DFT results

rhombohedral YAl3O6 (yttrium aluminum oxide) (space group #146), -1.2% uniaxial strain along [0001] by MACE-MPA-0 (machine-learned potential) → energy relative to the unstrained cell 1.176 meV/atom, uniaxial stress, positive in tension -3.180 GPa
Mg5HgSTe2Se3 (space group Cm) by PET-MAD-S 1.6 (machine-learned potential) → volume 28.5 Å³/atom
orthorhombic SnGeSi2O8 (space group #35), +2.4% uniaxial strain along [100] by MACE-MPA-0+D3(BJ) (machine-learned potential) → energy relative to the unstrained cell 7.032 meV/atom, uniaxial stress, positive in tension 9.778 GPa
SrMgTi2O6 (space group I4mm) by PBE (remark: doubtful) → hole mass (harmonic mean over directions) 1.476 m_e
monoclinic ordered Ga0.5Al0.5Sb (space group #8) by PBE → mean electron mass 0.09 m_e
rhombohedral Li2VNbO6 (lithium vanadium niobium oxide) (space group #146) by PET-OMAD-S (machine-learned potential) → shear modulus (Hill average) 52.67 GPa, Young's modulus (Hill average) 135.7 GPa, elastic constant C11 193.8 GPa, elastic constant C12 55.83 GPa, elastic constant C13 64.71 GPa, elastic constant C33 202.8 GPa
hexagonal La2BiFeO6 (lanthanum bismuth iron oxide) (space group #187) by TPSS → calculated band gap 0.00 eV
monoclinic GeSiN2O (space group #4), +1.5% biaxial strain in the (010) plane by PBEsol → calculated smallest direct gap 3.567 eV
WNbSi4 (space group P4/mmm) by MACE-MPA-0 (machine-learned potential) → shear modulus (Hill average) 157.6 GPa, Young's modulus (Hill average) 389.7 GPa, elastic constant C11 388.4 GPa, elastic constant C12 168.7 GPa, elastic constant C13 141.8 GPa, elastic constant C33 551.4 GPa
rhombohedral CaCNP (space group #160) by revPBE → calculated band gap 1.83 eV
hexagonal-diamond Ge (space group P63/mmc), -2.4% biaxial strain in the (10-10) plane, other dimensions held by GFN1-xTB (tight binding) → lowest optical phonon at the zone centre (negative if imaginary) 40.10 cm⁻¹
orthorhombic ordered Mg0.75Zn0.25O (space group #44), +1% uniaxial strain along [100] by PBE (remark: without LO-TO splitting) → top optical phonon 538 cm-1
γ-MgH2 by PBEsol → volume 9.8 Å³/atom; vs experiment: MgH2 (P42/mnm): volume 10.27 Å³/atom (diffraction)
Ti2TaMoSe8 (space group Pmm2), +2.4% biaxial strain in the (010) plane by r2SCAN+rVV10 → calculated band gap 0.00 eV
ZrPtS2Se2, 2D slab, +0.75% biaxial strain in its plane by r2SCAN → mean electron mass 0.39 m_e
TiMoRu6 (space group P-6m2), +0.8% biaxial strain in the (11-20) plane by PET-MAD-S 1.6 (machine-learned potential) → energy relative to the unstrained cell 1.869 meV/atom, mean in-plane stress, positive in tension 2.592 GPa
hexagonal ordered Ru2Ge0.5Si0.5 (space group #187) by PET-OMat-S (machine-learned potential) → lowest optical phonon at the zone centre (negative if imaginary) -128.7 cm⁻¹
B20 MnGe, -0.75% biaxial strain in the (001) plane by PBEsol → volume 12.7 Å³/atom
HfSnS2Se2 (space group P2/m), +3% biaxial strain in the (100) plane by PET-OMat-S+D3(BJ) (machine-learned potential) → volume 24.4 Å³/atom
rock-salt RbI (space group #225) by r2SCAN → lattice constant a 7.404 Å, density 3.475 g/cm³, mean distance to the nearest neighbour 3.702 Å; vs experiment: a = 7.34 Å (298 K), density 3.564 g/cm³ (NaCl structure)
LiNbO3 (space group Pm-3m) by revPBE (remark: without LO-TO splitting) → top optical phonon 519 cm-1; vs experiment: LiNbO3 (R-3): highest zone-centre phonon 738 cm⁻¹ (powder, Raman scattering)
VNbS2Se2 (space group P3m1) by r2SCAN+D3(BJ)-ATM (remark: doubtful: it includes the strain energy of another functional's geometry) → energy of formation -1.03 eV/atom
cubic KNbCl6 (potassium niobium chloride) (space group #216) by PBE+D3(BJ) → elastic Debye temperature 151.3 K
TaSi7C8 (space group R3m) by PBE → energy of formation -0.17 eV/atom
cubic AlP (aluminum phosphide) (space group #216), on the lattice of AlAs by GW (G0W0@PBEsol) → calculated band gap 2.46 eV; vs experiment: unstrained AlP (F-43m): band gap 2.45 eV (300 K)
orthorhombic ordered W0.5Mo0.5N (space group #44), -1.6% biaxial strain in the (010) plane by r2SCAN → volume 9.9 Å³/atom
monoclinic RuNi3N (ruthenium nickel nitride) (space group #12) by PBE → density of states within about 0.2 eV of the Fermi level 0.794 states/eV per atom
orthorhombic Fe-Co-Mn-Ni compound FeCoMnNi (space group #47), +2% uniaxial strain along [100] by PBEsol → density of states within about 0.2 eV of the Fermi level 1.412 states/eV per atom, mean Fermi velocity 2.500 10⁵ m/s, spin polarisation near the Fermi level 38.02 %, largest spin moment on one atom 1.665 μB, energy relative to the unstrained cell 2.682 meV/atom, uniaxial stress, positive in tension 4.009 GPa
monoclinic InGaPSb (space group #6), -2.25% uniaxial strain along [100], other dimensions held by PET-OMAD-S (machine-learned potential) → energy relative to the unstrained cell 3.368 meV/atom, uniaxial stress, positive in tension -1.812 GPa
trigonal MgZnSSe (space group #156) by LDA → hole mass (harmonic mean over directions) 0.385 m_e
triclinic ordered PtS0.5Se1.5 (space group #1) by PW91 → density of states within about 0.4 eV of the Fermi level 0.222 states/eV per atom
trigonal ordered MoSe1.5Te0.5 (space group #156), +2.4% biaxial strain in the (0001) plane by PBE+D3(BJ) → volume 21.6 Å³/atom